Computed values

Na3PAs2I2 [#42] was studied in PBE+D4, where its hole mass (harmonic mean over directions) equals 0.844 m_e. When Ga2O3 (monoclinic, C2/m) is measured, the formation enthalpy is -1089.1 kJ/mol (298 K). Within PBEsol+D3, alpha-Ga2O3 (remark: doubtful: it includes the strain energy of another functional's geometry) is found to have a formation energy of -1.99 eV/atom. Within BLYP, Pb3SnTi2O9 [#8] is found to have a mean electron effective mass of 1.24 m_e. Within PBE+U, EuOs4B4 [#86] is found to have a formation energy of -0.26 eV/atom. In5AlP6 [#8] was studied in r2SCAN, where its mean electron effective mass equals 0.10 m_e. In the lab, LaAlO3 (R-3c) shows a band gap of 5.6 eV (single crystal, optical measurement). cubic LaAlO3 was studied in PBE0, where its calculated smallest direct gap equals 5.799 eV. CdZn5S5Se [#156] (biaxially strained by +1% in the (11-20) plane) was studied in PBE, where its calculated smallest direct gap equals 1.100 eV. Within LDA, graphite (C) [#194] (biaxially strained by +3% in the (0001) plane) is found to have an energy relative to the unstrained cell of 58.53 meV/atom and a mean in-plane stress, positive in tension of 34.09 GPa.